rev-vdW-DF2 run on trigonal ordered MoS0.5Se1.5 in P3m1, +1% isotropic strain within the (0001) plane finished: calculated minimum direct energy gap = 1.054 eV
GW (G₀W₀@PBE) run on tetragonal GeSi5 in I-4m2, -1.5% isotropic strain within the (110) plane (remark: doubtful: the step to a band edge, which was taken from another method's bands, may not hold here) finished: calculated minimum direct energy gap = 0.937 eV
HSE06@PBE run on cubic perovskite SrHfO3 finished: calculated minimum direct energy gap = 5.865 eV [measured: SrHfO3 (Pnma): band gap = 6.1 eV (film, spectroscopic ellipsometry)]
vdW-DF-cx run on rhombohedral LaYAl2O6 in R32, under uniaxial strain of -1.2% in the [0001] direction finished: calculated minimum direct energy gap = 4.622 eV
r²SCAN0 run on orthorhombic FeAsCl in Pmn2_1 finished: calculated minimum direct energy gap = 2.610 eV
LAK run on tetragonal Sc3Y2N5 in I4/mmm finished: calculated minimum direct energy gap = 0.719 eV
HSE06 hybrid DFT run on monoclinic MgMnSeTe in Pm finished: calculated minimum direct energy gap = 1.084 eV, maximum atom-resolved spin moment = 4.457 Bohr magnetons
DFT (PBEsol) run on TiO2-II finished: calculated minimum direct energy gap = 2.616 eV [measured: TiO2 (anatase, I41/amd): smallest direct gap = 3.5 eV]
PBE0 run on sapphire (Al2O3) finished: calculated minimum direct energy gap = 8.727 eV [measured: band gap = 8.7 eV (α, single crystal)]
GW (G₀W₀@PBEsol) run on tetragonal ScAlO3 in P4/mbm finished: calculated minimum direct energy gap = 4.276 eV
HSE06 hybrid DFT run on wurtzite AlN in P6_3mc finished: calculated minimum direct energy gap = 5.438 eV [measured: band gap = 6.2 eV (2H, direct)]
HSE06@PBE run on orthorhombic Ga2AlAs3 in Imm2 finished: calculated minimum direct energy gap = 1.371 eV